Task: estimate the LDA result for the (010) surface of SnSiO4 in Cmmm (12.9 Å film) (remark: doubtful: it includes the strain energy of another functional's geometry).
Answer: specific surface energy 1.5 J m-2

Q: What does MACE-MPA-0 (machine-learned potential) give for pyrite-type OsS2 in Pa-3?
A: The cell volume per atom is 15 A^3/atom.
When it is measured, the volume is 14.79 Å³/atom (diffraction).

Task: estimate the GGA-PBE result for Ta2Se in P4/nmm.
Answer: density of states N(E) averaged over approximately EF ± 0.2 eV 0.641 states/eV per atom

Q: What does GGA-PBE give for PbCd2Sn2S5 in I4/mmm?
A: The cell volume per atom is 24 A^3/atom.